{"formula": "Mo1 Sb2 Sc3 Y3", "sg": "P-62m, no. 189", "xc": "r²SCAN", "shear elastic modulus [GPa]": 46, "Young's modulus [GPa]": 113}
{"formula": "Mo1 N4 Sc2 Zr1", "sg": "P2/c, no. 13", "xc": "r²SCAN", "ρ_calc [g/cm^3]": 6.21, "atomisation energy per atom [eV atom⁻¹]": 6.53, "electronic density of states at the Fermi level N(EF) [per eV per atom]": 0.182}
{"formula": "Ba1 Fe2 O6 Sr2", "sg": "I4/mmm, no. 139", "xc": "r²SCAN+U", "E_form [eV atom⁻¹]": -2.5}
{"formula": "Nb1 O4 Tl3", "sg": "Pmn2_1, no. 31", "case": "N-for-O substitution", "xc": "r²SCAN, against HSE06's band edges", "defect donor level below the conduction band edge [eV]": 1.95, "dopant acceptor level above the VBM [eV]": 0.79, "deepest defect level measured from the nearest band edge [eV]": 0.79}
{"formula": "MgGeN2 (magnesium germanium nitride)", "sg": "I-42d, no. 122", "xc": "HSE", "computed band gap Eg [eV]": 4.0, "lab value": "MgGeN2 (Pna21): band gap = 4.28 eV (film, optical transmittance)"}
{"formula": "Hf1 Ta3", "sg": "Fm-3m, no. 225", "xc": "r²SCAN+rVV10", "ρ_calc [g/cm^3]": 16.02, "energy relative to the most stable decomposition products [meV atom⁻¹]": 115, "atomisation energy per atom [eV atom⁻¹]": 7.82, "electronic density of states at the Fermi level N(EF) [per eV per atom]": 1.47}
{"formula": "Ge1 Sc2 Tc3", "sg": "P6_3/mmc, no. 194", "xc": "r²SCAN", "ρ_calc [g/cm^3]": 7.55, "energy relative to the most stable decomposition products [meV atom⁻¹]": 37, "atomisation energy per atom [eV atom⁻¹]": 5.58, "electronic density of states at the Fermi level N(EF) [per eV per atom]": 0.57}
{"formula": "Ga1 H2 Tc1 Th1", "sg": "Cmcm, no. 63", "case": "(112) facet", "xc": "r²SCAN", "E_surf [J/m²]": 1.2}
{"formula": "Si9 Sn1", "sg": "C2/m, no. 12", "case": "(10-1) facet", "xc": "r²SCAN", "E_surf [J/m²]": 1.4}
{"formula": "Na3Pr2YO6", "sg": "C2/m", "xc": "r²SCAN+rVV10", "remark": "4f moments left out", "net spin moment [Bohr magnetons per atom]": 0.0}
{"formula": "Ba2 Se4 Si1", "sg": "Pnma, no. 62", "xc": "derived from HSE06, and from the study of self-trapping (r²SCAN+rVV10, with the carrier's self-interaction removed), with any spin-orbit correction", "computed band gap (including any spin-orbit correction) minus the self-trapped hole level depth [eV]": 1.68}
{"formula": "Bi1 C9 Co3 O9", "sg": "P6_3mc, no. 186", "xc": "r²SCAN+rVV10", "net spin moment [Bohr magnetons per atom]": 0.0}
{"formula": "Mn2 Ru3 Sn1", "sg": "P-3m1, no. 164", "xc": "r²SCAN", "shear elastic modulus [GPa]": 105, "Young's modulus [GPa]": 268}
{"formula": "Al1 Cu1 I4", "sg": "P-42c, no. 112", "xc": "r²SCAN+rVV10", "computed band gap Eg [eV]": 2.9}
{"formula": "Al13 Ge2 Zr5", "sg": "I4/m, no. 87", "xc": "r²SCAN", "bulk modulus K [GPa]": 111}
{"formula": "Al1 F1 S1", "sg": "P4_2/mmc, no. 131", "xc": "r²SCAN", "computed band gap Eg [eV]": 3.6}